PET-OMat-S (machine-learned potential) gives GaAlNAs (P-4m2) (remark: without LO-TO splitting) a highest-frequency Γ mode without LO–TO splitting of 491 cm⁻¹. MS2 predicts that RbLaF4 (P4/mmm) has a theoretical band-gap energy of 6.97 eV. HSE06 predicts that MgZn2F6 (P-31m) (at 8 GPa) has a theoretical band-gap energy of 7.23 eV. PBEsol predicts that CaHfSb2 (R3m) has a V/N of 27.3 A^3/atom. AM05 gives RhAl (rhodium aluminide) (P4/mmm) a D(E) averaged from about 0.2 eV below to about 0.2 eV above EF of 0.289 states/eV per atom, a ⟨vF⟩ of 5.167 10⁵ m/s, a Drude ħω_p (rms average over x, y and z) of 4.945 eV, an unscreened plasma energy in the basal plane of 4.923 eV, a ħω_p,c of 4.987 eV and a direction-averaged ρλ of 16.75 10⁻¹⁶ Ω m². r²SCAN+D3(BJ) predicts that HfPt3S3Se5 (Pm) has a theoretical band-gap energy of 0.40 eV. GFN1-xTB (tight binding) gives beta-Sn (I41/amd) (+3% uniaxial strain along [110]) a V/N of 22.4 A^3/atom. Experimentally, unstrained Sn (I41/amd) has a volume of 27.06 Å³/atom (298 K, diffraction). SevenNet-0 (machine-learned potential) gives Mg4Te3O (P-43m) a frequency of the lowest Γ-point optical mode (negative values denote imaginary frequencies) of 61.77 cm⁻¹. HSE06 gives Cs3PS3 (R3m) a ΔEf of -1.01 eV atom⁻¹. r2SCAN predicts that Ta2Nb7 (C2/m) (+2% biaxial strain in the (100) plane) has a distance from niobium to the furthest atom in its first coordination sphere of 3.354 angstrom and a strain component in the direction normal to (100) of -3.193 %. PBEsol gives CO2 (carbon dioxide) (C2) a highest phonon frequency at q = 0 for the cell used in the calculation of 1291 cm⁻¹. HISS gives Ga4SSe3Te2 (R3m) a theoretical band-gap energy of 0.00 eV.